Computed values

Ba2 F2 O2 (#12) was studied in DFT (r2SCAN), where its average volume per atom equals 18 Å3/atom. Within DFT (r2SCAN), Be1 Ca1 O2 (#152) is found to have an average volume per atom of 10 Å3/atom. Within DFT (r2SCAN), As2S5 (P-1) is found to have an average volume per atom of 31 Å3/atom. spinel ZnFe2O4 (Fd-3m) was studied in DFT (r2SCAN), where its average volume per atom equals 11 Å3/atom. Measurements on it find a volume of 10.74 Å³/atom (diffraction). B3 Cr5 (#140) was studied in DFT (PBEsol), where its average volume per atom equals 9 Å3/atom. In experiments on it, the volume is 9.91 Å³/atom (diffraction). Fe1 Li3 O3 (#62) was studied in DFT (r2SCAN), where its average volume per atom equals 10 Å3/atom. Al1 Fe1 Si1 (#70) was studied in DFT (r2SCAN), where its average volume per atom equals 13 Å3/atom. Within DFT (r2SCAN), Sn2 Sr1 Zn1 (#11) is found to have an average volume per atom of 27 Å3/atom.